First-principles data

DFT (r2SCAN) gives K2NaIrH6 (potassium sodium iridium hydride) (space group Fm-3m, no. 225) (+1.6% (110) biaxial strain, out-of-plane dimension fixed) a computed smallest direct gap of 2.845 eV.
DFT (r2SCAN) predicts that GeSiO4 (space group Cmmm) (-2% biaxial strain in the (001) plane) has a volume of 8 Å³/atom.
PET-OMat-S (machine-learned potential) gives the Sc-Rh-Ni compound Sc2RhNi (space group P4/mmm, no. 123) a formation energy of -0.7 eV/atom.
r2SCAN+SOC gives Ca8SnGeP2 (space group I4/mmm, no. 139) (2 GPa) a volume of 28 Å³/atom.
hybrid DFT (HSE06) gives CdGa2Se4 (cadmium gallium selenide) (space group P-42m, no. 111) a volume of 26 Å³/atom. Experimentally, CdGa2Se4 (I-4) has a volume of 25.28 Å³/atom (diffraction).
DFT (r2SCAN) predicts that the Mg-Y-La compound Mg3Y2La (space group P4/mmm, no. 123) (constrained to the Mg3Y2Sc lattice) has a lowest optical phonon at the zone centre (negative if imaginary) of 83.03 cm⁻¹.
DFT (PBEsol) predicts that chalcopyrite CuGaTe2 (space group I-42d) has a volume of 27 Å³/atom.
revTPSS predicts that MoAs2 (molybdenum arsenide) (space group C2/m, no. 12) has a density of states within about 0.2 eV of the Fermi level of 0.354 states/eV per atom.
DFT (r2SCAN) gives SrPdH4 (strontium palladium hydride) (space group Immm, no. 71) a static dielectric constant of 11.
DFT (r2SCAN) gives IrRuO4 (iridium ruthenium oxide) (space group P-42_1m, no. 113) (2/2 superlattice) a density of states within about 0.4 eV of the Fermi level of 0.450 states/eV per atom.
r2SCAN+SOC gives Au2CdSnTe4 (gold cadmium tin telluride) (space group I-42m, no. 121) a density of states within about 0.2 eV of the Fermi level of 0.068 states/eV per atom.
hybrid DFT (HSE06) gives Zr3S4Te2 (space group P3m1) a computed band gap of 0.0 eV.
hybrid DFT (HSE06) predicts that Sn4SeS5 (space group Pm, no. 6) has a density of states within about 0.4 eV of the Fermi level of 0.309 states/eV per atom.
DFT (PBEsol) predicts that KZnSb (space group P4/nmm) has a density of 4.459 g/cm³, a mean distance to the nearest neighbour of 2.993 Å, a lattice constant a of 4.589 Å, a lattice constant c of 8.002 Å and a mean distance from the Zn site to its 4 nearest neighbours of 2.769 Å.
DFT (r2SCAN) gives CsRbV2P4 (space group F-43m) a density of 2.857 g/cm³, a mean distance to the nearest neighbour of 2.688 Å, a lattice constant a of 10.11 Å and a mean distance from the P site to its 2 nearest neighbours of 2.188 Å.
OFR2 predicts that the La-Ti-Au-Zn compound LaTiAu2Zn (space group I-4m2, no. 119) has a computed band gap of 0.0 eV.